First-principles data

PET-OMat-S (machine-learned potential) gives Mg2RuIrZn2 [Cm, #8] ((2+2) SL) a Voigt–Reuss–Hill shear modulus of 46.18 GPa, a VRH Young's modulus of 122.5 GPa, a Voigt-Reuss-Hill Poisson ratio ν_VRH of 0.327, a longitudinal sound speed in the polycrystalline material of 4.553 km/s, a transverse sound velocity vt of the polycrystalline aggregate of 2.309 km/s and a Debye temperature ΘD from the average sound velocity of 311.7 K.
MACE-MPA-0 (machine-learned potential) predicts that Mg2Cd4S4TeSe [Cm, #8] has an atomic volume of 28 Å³/atom.
DFT (PBEsol) predicts that TiVB2 [P2_1/c, #14] ((2+2) SL) has a ΔEf of -0.9 eV atom⁻¹.
SevenNet-l3i5 (machine-learned potential) predicts that Pt4CuAuIn2 [P4/nmm, #129] ((2+2) SL) has a Voigt–Reuss–Hill shear modulus of 36.15 GPa, a VRH Young's modulus of 101.2 GPa, a Voigt-Reuss-Hill Poisson ratio ν_VRH of 0.400, a longitudinal sound speed in the polycrystalline material of 3.693 km/s, a transverse sound velocity vt of the polycrystalline aggregate of 1.507 km/s and a Debye temperature ΘD from the average sound velocity of 199.2 K.
hybrid DFT (HSE06) predicts that Ti6SnGeN2 [Amm2, #38] ((1+1) SL) has a ΔEf of -1.1 eV atom⁻¹.
MACE-MPA-0 (machine-learned potential) predicts that NaScS2 [P3m1, #156] has an atomic volume of 21 Å³/atom.
r2SCAN+rVV10 predicts that PdPtAuZn [P4/mmm, #123] ((2+2) SL) (remark: doubtful: it includes the strain energy of another functional's geometry) has a ΔEf of -0.3 eV atom⁻¹.
MS1 predicts that ZrMnGeC [P-6m2, #187] has an electronic density of states near the Fermi level (within about 0.4 eV) of 0.342 states/eV per atom, a spin polarization ratio near the Fermi energy of -16.71 % and a maximum local spin moment of 1.603 Bohr magnetons.
DFT (r2SCAN) gives ordered Ta0.5Nb0.5Co3 [P4/mmm, #123] ((2+2) SL) an electronic density of states near the Fermi level (within about 0.4 eV) of 0.863 states/eV per atom.
DFT (PBEsol) predicts that ordered PbSi2.5Ge2.5 [P-1, #2] ((2+2) SL) has a ΔEf of 0.2 eV atom⁻¹.
HSE06+BSE gives AlVO4 [Fd-3m, #227] a lowest direct exciton binding energy of 1.401 eV, a lowest optically allowed excitonic transition energy of 3.502 eV and an index of refraction at 589 nm (excitons included) of 2.212.
hybrid DFT (HSE06) predicts that Hf2Zr2C2SeS [P-6m2] (1 + 1 superlattice) has an atomic volume of 16 Å³/atom.
DFT (PBEsol) predicts that RhPtAg [P2/m, #10] ((1+1) SL) has a ΔEf of 0.1 eV atom⁻¹.
DFT (PBEsol) gives WCo [Pmma, #51] a ΔEf of 0.0 eV atom⁻¹.
DFT (r2SCAN) predicts that FeNiZn4CdAg [Pmmm, #47] ((1+1) SL) has a calculated Eg of 0.0 eV.
DFT (PBEsol) predicts that Hf2V2FeRuNi2 [Pmm2, #25] ((2+2) SL) has an electronic density of states near the Fermi level (within about 0.4 eV) of 1.044 states/eV per atom.
DFT (r2SCAN) gives Am2O2BrCl [P2_1/m, #11] ((2+2) SL) an atomic volume of 19 Å³/atom.
MACE-MPA-0 (machine-learned potential) predicts that Cr2Ir2CoNi [P-1] (2 + 2 superlattice) has an atomic volume of 12 Å³/atom.
DFT (r2SCAN) gives Ta5Mn [Cmmm, #65] a density ρ of 15.79 g/cm^3, a mean nearest-neighbor separation of 2.726 angstrom, a lattice parameter along the a axis of 4.617 angstrom, a unit-cell edge length b of 13.59 angstrom, a unit-cell parameter c of 3.216 angstrom and a mean Ta–neighbor distance (14 nearest neighbors) of 2.990 angstrom.
DFT (PBEsol) predicts that ZrGeO4 [I4_1/amd, #141] has a relative permittivity εr (electronic contribution, averaged over directions) of 4.519, a directionally averaged long-wavelength refractive index of 2.126 and a ne − no of 0.108.
DFT (PBEsol) predicts that FeCo2Ni2Pt [Cm] (2 + 2 superlattice) has an atomic volume of 11 Å³/atom.
PET-OMat-S (machine-learned potential) predicts that WSiO4 [I4_1md, #109] has an atomic volume of 10 Å³/atom.
AM05 gives cubic CaGeO3 perovskite [Pm-3m] (remark: doubtful: it includes the strain energy of another functional's geometry) a ΔEf of -2.2 eV atom⁻¹. As measured, CaGeO3 (P-1) has a formation enthalpy of -1280 kJ/mol (298 K, thermochemical tables).
PBEsol+D3 gives a sheet of CdBr2 (two layers, parallel, Br over Br) an ionisation energy of 7.3 eV.
r2SCAN+D3(BJ) gives YLuH2ClI3 [P3m1] (2 + 2 superlattice) a harmonic average of the effective mass of holes over crystal directions of 1.618 m0.
vdW-DF3-opt2 predicts that TiN [P-62m, #189] has an atomic volume of 10 Å³/atom. When TiN (Fm-3m) is measured, the volume is 9.49 Å³/atom (diffraction).
DFT (r2SCAN) predicts that Ba4Pt2AuZn [P-6m2, #187] has a ΔEf of -0.6 eV atom⁻¹.
BLYP predicts that Ca2LuGeN [P4/mmm, #123] has a ΔEf of -1.0 eV atom⁻¹.
SevenNet-0 (machine-learned potential) predicts that ZrNiGe [Pnma, #62] has a ΔEf of -0.8 eV atom⁻¹.
SOGGA predicts that Zr4CoRh [P4/mmm] (1 + 1 superlattice) has an electronic density of states near the Fermi level (within about 0.4 eV) of 1.023 states/eV per atom, a spin polarization ratio near the Fermi energy of -4.90 % and a maximum local spin moment of 0.774 Bohr magnetons.
DFT (PBEsol) gives rock salt KBr [Fm-3m, #225] a lattice parameter along the a axis of 6.556 angstrom, a density ρ of 2.805 g/cm^3, a mean nearest-neighbor separation of 3.278 angstrom and a mean K–neighbor distance (6 nearest neighbors) of 3.278 angstrom. When it is measured, a = 6.57 Å (cubic) and the density is 2.75 g/cm³ (rocksalt).
DFT (PBEsol) gives Ba2CrWNi2As4 [C222, #21] ((1+1) SL) a ΔEf of -0.6 eV atom⁻¹.